First-principles data

Task: estimate the PET-OMAD-S (machine-learned potential) result for AlB2-type VB2 (space group P6/mmm) (at 5 GPa).
Answer: shear modulus (Hill average) 240.7 GPa, Young's modulus (Hill average) 562.7 GPa, elastic constant C11 657.0 GPa, elastic constant C12 125.2 GPa, elastic constant C13 135.7 GPa and elastic constant C33 468.9 GPa
As measured, VB2 (P6/mmm) at ambient pressure has a Young's modulus of 510 GPa.

Q: What does PET-OMAD-S (machine-learned potential) give for sinoite (disilicon dinitride oxide) (at 8 GPa)?
A: The shear modulus (Hill average) is 90.86 GPa, the Young's modulus (Hill average) is 198.7 GPa, the Poisson's ratio (Hill average) is 0.093, the longitudinal speed of sound in a polycrystal is 8.213 km/s, the transverse speed of sound in a polycrystal is 5.500 km/s and the elastic Debye temperature is 802.5 K.
Measurements on Si2N2O (Cmc21) at ambient pressure find a shear modulus of 100 GPa (ceramic, extrapolated to zero porosity, MgO additive, ultrasonic phase comparison), a Young's modulus of 220 GPa (ceramic, hot-pressed) and a Poisson's ratio of 0.2 (ceramic, hot pressed with 5 wt% MgO, 99% dense).

Task: estimate the PET-OMAD-S (machine-learned potential) result for OsB2 (space group P63/mmc).
Answer: shear modulus (Hill average) 170.6 GPa, Young's modulus (Hill average) 431.3 GPa, elastic constant C11 434.6 GPa, elastic constant C12 165.8 GPa, elastic constant C13 218.7 GPa and elastic constant C33 791.6 GPa
Experiment gives OsB2 (Pmmn) a Young's modulus of 410 GPa (polycrystal, nanoindentation).

Task: estimate the PBEsol result for ordered K0.5Na1.5O (space group Pn-3m).
Answer: shear modulus (Hill average) 14.07 GPa, Young's modulus (Hill average) 37.96 GPa, highest zone-centre vibration of the computed cell 410.6 cm⁻¹, energy of mixing from Na2O and K2O in the Fm-3m structure 71.17 meV/atom, Poisson's ratio (Hill average) 0.349 and longitudinal speed of sound in a polycrystal 5.041 km/s

Q: What does PBEsol give for Ge2Si (space group I4_1/amd)?
A: The shear modulus (Hill average) is 54.87 GPa, the Young's modulus (Hill average) is 133.0 GPa, the elastic constant C11 is 158.6 GPa, the elastic constant C12 is 23.24 GPa and the elastic constant C13 is 49.74 GPa.

Q: What does PET-OMAD-S (machine-learned potential) give for rock-salt titanium nitride (space group Fm-3m)?
A: The shear modulus (Hill average) is 166.3 GPa, the Young's modulus (Hill average) is 417.1 GPa, the elastic constant C11 is 594.8 GPa, the elastic constant C12 is 126.8 GPa, the elastic constant C44 is 131.9 GPa and the Poisson's ratio (Hill average) is 0.254.
In experiments on it, the shear modulus is 173 GPa (Brillouin scattering), the Young's modulus is 440 GPa, the C11 is 625 GPa (cubic), the C12 is 165 GPa (cubic), the C44 is 163 GPa (cubic) and the Poisson's ratio is 0.25.

Task: estimate the PBEsol result for γ-lithium metaborate (ε_biax = +0.75% in the (001) plane).
Answer: shear modulus (Hill average) 113.0 GPa, Young's modulus (Hill average) 274.2 GPa, elastic constant C11 324.8 GPa, elastic constant C12 34.24 GPa and elastic constant C13 124.1 GPa

Task: estimate the PBEsol result for B3 aluminum antimonide.
Answer: shear modulus (Hill average) 29.17 GPa, Young's modulus (Hill average) 74.10 GPa, elastic constant C11 80.74 GPa, elastic constant C12 40.17 GPa and elastic constant C44 37.22 GPa
Experimentally, it has a shear modulus of 31.9 GPa, a Young's modulus of 83 GPa (polycrystal, 298 K), a C11 of 89.4 GPa (cubic ZnS structure), a C12 of 44.3 GPa (cubic ZnS structure) and a C44 of 40.76 GPa (single crystal, 298 K).